Simulation summary

Calculations on Ti2WNi [Fm-3m] with PBEsol yield an elastic constant C44 of 83.08 GPa, a Drude plasma energy (mean over directions) of 3.326 eV, a resistivity times mean free path, ρλ (mean over directions) of 17.53 10⁻¹⁶ Ω m², a Poisson's ratio (Hill average) of 0.308, a longitudinal speed of sound in a polycrystal of 5.529 km/s and a transverse speed of sound in a polycrystal of 2.914 km/s.

Calculations on LiAgPtSn [F-43m] with LDA yield an elastic constant C44 of 61.26 GPa and a Poisson's ratio (Hill average) of 0.429.

With PET-OMAD-S (machine-learned potential), we obtain for rhombohedral Al₄Sb₃As [R3̄m] an elastic constant C44 of 43.40 GPa, a Poisson's ratio (Hill average) of 0.310, a longitudinal speed of sound in a polycrystal of 4.453 km/s, a transverse speed of sound in a polycrystal of 2.334 km/s and an elastic Debye temperature of 278.8 K.

Calculations on hexagonal BaPdP [P6₃/mmc] with PET-OMAD-S (machine-learned potential) yield an elastic constant C44 of 29.02 GPa, a Poisson's ratio (Hill average) of 0.337, a longitudinal speed of sound in a polycrystal of 4.096 km/s, a transverse speed of sound in a polycrystal of 2.032 km/s and an elastic Debye temperature of 236.6 K.

Calculations on wakefieldite (YVO₄) with PET-OMAD-S (machine-learned potential) yield an elastic constant C44 of 43.21 GPa, a Poisson's ratio (Hill average) of 0.335, a longitudinal speed of sound in a polycrystal of 6.814 km/s, a transverse speed of sound in a polycrystal of 3.396 km/s and an elastic Debye temperature of 480.9 K. In the lab, it shows a C44 of 48.2 GPa (zircon, 300 K, ultrasonic). In the lab, YVO4 (I41/amd) shows a Poisson's ratio of 0.33 (single crystal, Nd-doped).

With MACE-MPA-0 (machine-learned potential), we obtain for LuZrPd2Sb2 [P-3m1] an elastic constant C44 of 35.09 GPa, a Poisson's ratio (Hill average) of 0.342, a longitudinal speed of sound in a polycrystal of 3.467 km/s, a transverse speed of sound in a polycrystal of 1.699 km/s and an elastic Debye temperature of 207.0 K.

With PET-OMAD-S (machine-learned potential), we obtain for rhombohedral Ga₄AlN₄As [R3m] an elastic constant C44 of 51.45 GPa, a Poisson's ratio (Hill average) of 0.319, a Vickers hardness (empirical estimate) of 8.663 GPa, a longitudinal speed of sound in a polycrystal of 6.221 km/s, a transverse speed of sound in a polycrystal of 3.206 km/s and an elastic Debye temperature of 454.6 K.

With r2SCAN, we obtain for Sn5SSe2Te2 [R3m] an elastic constant C44 of 19.16 GPa, a Poisson's ratio (Hill average) of 0.274, a longitudinal speed of sound in a polycrystal of 3.018 km/s, a transverse speed of sound in a polycrystal of 1.684 km/s and an elastic Debye temperature of 181.2 K.

With MACE-MPA-0 (machine-learned potential), we obtain for tetragonal ZnYSn₂ [P4/mmm] an elastic constant C44 of 30.12 GPa, a Poisson's ratio (Hill average) of 0.302, a longitudinal speed of sound in a polycrystal of 3.720 km/s, a transverse speed of sound in a polycrystal of 1.983 km/s and an elastic Debye temperature of 230.6 K.

Calculations on tetragonal Mg₄PdCu [I422] with PET-OMat-S (machine-learned potential) yield an elastic constant C44 of 27.54 GPa and a Poisson's ratio (Hill average) of 0.325.

With MACE-MPA-0 (machine-learned potential), we obtain for Na2AgAuTe2 [P-6m2] an elastic constant C44 of 4.26 GPa, a Poisson's ratio (Hill average) of 0.361, a longitudinal speed of sound in a polycrystal of 2.627 km/s, a transverse speed of sound in a polycrystal of 1.225 km/s and an elastic Debye temperature of 135.8 K.

With PET-MAD-S 1.6 (machine-learned potential), we obtain for Sc4HfRu [P4/mmm] an elastic constant C44 of 42.76 GPa, a Poisson's ratio (Hill average) of 0.259, a longitudinal speed of sound in a polycrystal of 4.377 km/s, a transverse speed of sound in a polycrystal of 2.495 km/s and an elastic Debye temperature of 295.6 K.

Calculations on rhombohedral CuCd₂Zn₃O₆ [R3] with PET-OMat-S (machine-learned potential) yield an elastic constant C44 of 18.21 GPa, a Poisson's ratio (Hill average) of 0.396, a longitudinal speed of sound in a polycrystal of 4.841 km/s, a transverse speed of sound in a polycrystal of 2.007 km/s and an elastic Debye temperature of 282.6 K.

With AM05, we obtain for cubic LaPdSb [F4̄3m] an elastic constant C44 of 30.99 GPa, a Poisson's ratio (Hill average) of 0.311, a longitudinal speed of sound in a polycrystal of 4.138 km/s, a transverse speed of sound in a polycrystal of 2.168 km/s and an elastic Debye temperature of 244.8 K.

Calculations on tetragonal SrAgCuGe₂ [I4̄m2] with PET-OMAD-S (machine-learned potential) yield an elastic constant C44 of 42.64 GPa, a Poisson's ratio (Hill average) of 0.273, a longitudinal speed of sound in a polycrystal of 4.208 km/s, a transverse speed of sound in a polycrystal of 2.351 km/s and an elastic Debye temperature of 289.6 K.

With PET-OMAD-S (machine-learned potential), we obtain for CaMgTe2 [R-3m] an elastic constant C44 of 31.37 GPa, a Poisson's ratio (Hill average) of 0.247, a longitudinal speed of sound in a polycrystal of 4.231 km/s, a transverse speed of sound in a polycrystal of 2.451 km/s and an elastic Debye temperature of 265.8 K.